crystal; space group; case; measured; method; remark; highest zone-center phonon [cm-1]
rhombohedral Lu2BiSbO6; R3; +1% (0001) biaxial strain; -; r²SCAN; "doubtful; without LO-TO splitting"; 696
zinc blende ZnSe; F-43m; ε_[001] = -1.5%, uniaxial; unstrained ZnSe (zinc blende, F-43m): highest zone-centre phonon = 205 cm⁻¹ (powder, 300 K, Raman scattering); SOGGA; without LO-TO splitting; 215
Ti4PtAg; P4/mmm; -; -; GGA-PBEsol; without LO-TO splitting; 318
tetragonal Zr2Co; I4/mmm; -; -; EAM (force field); without LO-TO splitting; 210
rhombohedral RbB2NbO6; R-3; -; -; N12; without LO-TO splitting; 1243
Sr2MgN6C6O6; R-3; -; -; HSE; without LO-TO splitting; 1613
orthorhombic Ta5Al; Cmmm; -; -; PET-OMat-S (machine-learned potential); without LO-TO splitting; 290
orthorhombic CuGeNO; Pmmn; -; -; GGA-PBEsol; without LO-TO splitting; 908
tetragonal WTiPd4; P4/mmm; -; -; PET-OMAD-S (machine-learned potential); without LO-TO splitting; 273
In2Ga2AsP3; R3m; -; -; SOGGA; without LO-TO splitting; 465
hexagonal CuIn; P6/mmm; -; -; HSEsol; without LO-TO splitting; 218
orthorhombic WInO4; Cmmm; +3% (001) biaxial strain; -; r²SCAN; without LO-TO splitting; 749
CrCu3As2; P-4m2; -; -; PET-OMat-S (machine-learned potential); without LO-TO splitting; 264
La5Ag; P4/mmm; -; -; PET-OMat-S (machine-learned potential); without LO-TO splitting; 90
3R-tantalum disulfide; -; ε_[0001] = -1%, uniaxial; unstrained TaS2 (2H, P63/mmc): highest zone-centre phonon = 400 cm⁻¹ (Raman spectroscopy); r²SCAN+D3(BJ); without LO-TO splitting; 409
Hf2CuGe; P4/mmm; -; -; HSE; without LO-TO splitting; 209